First-principles data

Task: estimate the r²SCAN+D3(BJ)-ATM result for Ti3RuZn4 [P4/mmm].
Answer: E_f -0.3 eV per atom

Task: estimate the r²SCANh result for ScBiS3 [R3c] (ε_[1-100] = -0.8%, uniaxial).
Answer: calculated Eg (direct) 2.468 eV, energy difference ΔE with respect to the unstrained lattice 0.297 meV per atom and uniaxial stress (tension positive) -0.505 GPa

Q: What does PET-OMAD-S (machine-learned potential) give for InGa4P4Sb [Cm]?
A: The incompressibility is 68 GPa.

When NaLiZnS2 (alloy, P-3m1) is measured, the band gap is 3.41 eV (UV-Vis transmission).
Task: estimate the evGW0@r²SCAN result for NaLiZnS2 [P3m1].
Answer: calculated Eg 4.0 eV

Task: estimate the r2SCAN meta-GGA result for Mg2SnTe3 [P-3m1].
Answer: E_f -0.7 eV per atom

Measurements on ZrS2 (P-3m1) find a band gap of 1.78 eV (single crystal, optical absorption).
Task: estimate the GW (G0W0@r²SCAN) result for ZrS2 [Pbca].
Answer: calculated Eg 1.8 eV

Q: What does PET-OMat-S (machine-learned potential) give for Cs4Na2Li2TeSe3 [Fmm2] (at 3 gigapascals) (remark: without LO-TO splitting)?
A: The highest-frequency Γ mode without LO–TO splitting is 307 1/cm.

Task: estimate the EV93 result for Li2CdSnBr6 [R3] (biaxially strained by +1.5% in the (10-10) plane).
Answer: calculated Eg (direct) 2.913 eV

Task: estimate the GGA-PBEsol result for InAl3Sb2As2 [Cm] (biaxially strained by +1.6% in the (010) plane) (remark: without LO-TO splitting).
Answer: highest-frequency Γ mode without LO–TO splitting 337 1/cm

In the lab, CuB2O4 (I-42d) shows a volume of 8.82 Å³/atom (diffraction).
Q: What does HSE06 hybrid DFT give for CuB2O4 [C2/c] (remark: not the ground state)?
A: The volume per atom is 8 Å³/atom.

Task: estimate the r2SCAN meta-GGA result for B6AsP3Sb2 [P1].
Answer: crystal density 4.741 g/cm³, ⟨dNN⟩ 2.014 Å, lattice parameter a 5.887 Å, b-axis lattice constant 5.888 Å, c-axis length 5.897 Å and average distance between As and its 4 nearest neighbours 2.080 Å

Q: What does r²SCAN+rVV10 give for ZrSn2S2Se4 [P3m1]?
A: The CBM effective mass is 0.49 mₑ.

Q: What does GGA-PBEsol give for Na3LiSr2O4 [Cm] (biaxially strained by -2% in the (100) plane)?
A: The energy difference ΔE with respect to the unstrained lattice is 4.930 meV per atom and the direction-averaged in-plane stress σip (positive for tension) is -2.803 GPa.

Task: estimate the PBE0+SOC result for Ba2AgAuO4 [C2/m].
Answer: lowest optical phonon frequency at Γ (imaginary shown as negative) 44.28 1/cm

Q: What does r2SCAN meta-GGA give for In2Al3As3Sb2 [R3m]?
A: The lattice parameter a is 4.252 Å, the c-axis length is 52.71 Å, the crystal density is 4.701 g/cm³ and the ⟨dNN⟩ is 2.574 Å.

Q: What does GGA-PBEsol give for Y4ScAl5 [P4/mmm]?
A: The lowest optical phonon frequency at Γ (imaginary shown as negative) is 74.01 1/cm.